At the PET-OMAD-S (machine-learned potential) level, defect chalcopyrite HgAl2Se4 in I-4, #82 shows an elastic tensor component C44 of 27.98 GPa, a Poisson's ratio from the Hill-averaged bulk and shear moduli of 0.268, a vL (polycrystal) of 3.393 km/s, a shear sound speed (polycrystalline) of 1.911 km/s and a Debye temperature from elastic constants of 215.6 K.
According to PET-OMAD-S (machine-learned potential), wurtzite cadmium selenide in P63mc, #186 has an elastic tensor component C44 of 12.45 GPa, a Poisson's ratio from the Hill-averaged bulk and shear moduli of 0.373, a vL (polycrystal) of 3.528 km/s, a shear sound speed (polycrystalline) of 1.587 km/s and a Debye temperature from elastic constants of 175.1 K. In experiments on CdSe (P63mc), the C44 is 13.4 GPa, the Poisson's ratio is 0.38 (polycrystal, 295 K, from pulse-echo speeds of sound), the longitudinal speed of sound is 3.86 km/s (300 K), the transverse speed of sound is 1.59 km/s and the Debye temperature is 181 K.
At the DFT (PBEsol) level, tetragonal tantalum phosphide in I41md, #109 shows an elastic tensor component C44 of 121.4 GPa, a Poisson's ratio from the Hill-averaged bulk and shear moduli of 0.261, a vL (polycrystal) of 5.832 km/s, a shear sound speed (polycrystalline) of 3.318 km/s and a Debye temperature from elastic constants of 440.8 K.
At the PET-MAD-S 1.6 (machine-learned potential) level, TiRuAgCu in I-4m2 shows an elastic tensor component C44 of 87.05 GPa and a Poisson's ratio from the Hill-averaged bulk and shear moduli of 0.372.
According to PET-OMAD-S (machine-learned potential), hexagonal WAl5 intermetallic in P6322, #182 has an elastic tensor component C44 of 107.2 GPa, a Poisson's ratio from the Hill-averaged bulk and shear moduli of 0.214, a vL (polycrystal) of 6.847 km/s, a shear sound speed (polycrystalline) of 4.131 km/s and a Debye temperature from elastic constants of 550.0 K.
According to PET-OMAD-S (machine-learned potential), trigonal indium scandium nitride InSc2N3 in P3m1, #156 has an elastic tensor component C44 of 37.39 GPa, a Poisson's ratio from the Hill-averaged bulk and shear moduli of 0.351, a vL (polycrystal) of 6.533 km/s, a shear sound speed (polycrystalline) of 3.127 km/s and a Debye temperature from elastic constants of 428.4 K.
At the PET-OMat-S (machine-learned potential) level, tetragonal NiCuAl2 intermetallic in P4/mmm, #123 shows an elastic tensor component C44 of 100.3 GPa, a Poisson's ratio from the Hill-averaged bulk and shear moduli of 0.321, a vL (polycrystal) of 6.030 km/s, a shear sound speed (polycrystalline) of 3.098 km/s and a Debye temperature from elastic constants of 444.1 K.
At the PET-OMAD-S (machine-learned potential) level, rhombohedral rubidium bismuth sulfide RbBiS2 in R-3m, #166 shows an elastic tensor component C44 of 26.10 GPa, a Poisson's ratio from the Hill-averaged bulk and shear moduli of 0.254, a vL (polycrystal) of 3.642 km/s, a shear sound speed (polycrystalline) of 2.092 km/s and a Debye temperature from elastic constants of 227.8 K.
According to PET-OMAD-S (machine-learned potential), hexagonal zirconium tungsten aluminum carbide ZrWAlC in P-6m2, #187 has an elastic tensor component C44 of 120.7 GPa, a Poisson's ratio from the Hill-averaged bulk and shear moduli of 0.243, a vL (polycrystal) of 5.751 km/s, a shear sound speed (polycrystalline) of 3.350 km/s and a Debye temperature from elastic constants of 452.0 K.
According to SevenNet-l3i5 (machine-learned potential), tetragonal NbRuCo2 intermetallic in P4/mmm, #123 has an elastic tensor component C44 of 58.46 GPa, a Poisson's ratio from the Hill-averaged bulk and shear moduli of 0.414, a vL (polycrystal) of 5.218 km/s, a shear sound speed (polycrystalline) of 1.994 km/s and a Debye temperature from elastic constants of 284.6 K.
According to PET-OMAD-S (machine-learned potential), tetragonal AlBP2 in P-4m2, #115 has an elastic tensor component C44 of 76.14 GPa, a Poisson's ratio from the Hill-averaged bulk and shear moduli of 0.269, a HV (empirical estimate) of 9.162 GPa, a vL (polycrystal) of 8.525 km/s, a shear sound speed (polycrystalline) of 4.792 km/s and a Debye temperature from elastic constants of 634.4 K.
At the PET-OMAD-S (machine-learned potential) level, epsilon-titanium hydride in I4/mmm, #139 (at 6 GPa) shows an elastic tensor component C44 of 28.69 GPa, a Poisson's ratio from the Hill-averaged bulk and shear moduli of 0.431, a vL (polycrystal) of 7.016 km/s, a shear sound speed (polycrystalline) of 2.436 km/s and a Debye temperature from elastic constants of 437.5 K.
At the PET-OMAD-S (machine-learned potential) level, w-BN in P63mc shows an elastic tensor component C44 of 312.7 GPa, a Poisson's ratio from the Hill-averaged bulk and shear moduli of 0.130, a HV (empirical estimate) of 54.27 GPa, a vL (polycrystal) of 15.52 km/s, a shear sound speed (polycrystalline) of 10.12 km/s and a Debye temperature from elastic constants of 1831 K. Measurements on BN (P63mc) find a Knoop hardness of 3400 kgf/mm², or 33.34 GPa (wurtzite), a longitudinal speed of sound of 16000 m/s (wurtzite, orientational average, inelastic X-ray scattering), a transverse speed of sound of 11450 m/s (wurtzite, orientational average, inelastic X-ray scattering) and a Debye temperature of 1400 K (wurtzite, 300 K). Measurements on BN (cubic, F-43m) find a Poisson's ratio of 0.15.
At the PET-OMat-S+D3(BJ) (machine-learned potential) level, YScIn2N4 in P4mm shows an elastic tensor component C44 of 116.6 GPa, a Poisson's ratio from the Hill-averaged bulk and shear moduli of 0.237, a vL (polycrystal) of 6.757 km/s, a shear sound speed (polycrystalline) of 3.969 km/s and a Debye temperature from elastic constants of 559.5 K.
At the PET-MAD-S 1.6 (machine-learned potential) level, hexagonal ordered Hf0.25Zr0.75N in P-6m2, #187 shows an elastic tensor component C44 of 144.4 GPa, a Poisson's ratio from the Hill-averaged bulk and shear moduli of 0.209, a vL (polycrystal) of 7.214 km/s, a shear sound speed (polycrystalline) of 4.375 km/s and a Debye temperature from elastic constants of 630.4 K.
According to SevenNet-0 (machine-learned potential), ScAgS2 in P3m1 has an elastic tensor component C44 of 11.23 GPa, a Poisson's ratio from the Hill-averaged bulk and shear moduli of 0.378, a vL (polycrystal) of 4.436 km/s, a shear sound speed (polycrystalline) of 1.964 km/s and a Debye temperature from elastic constants of 238.9 K.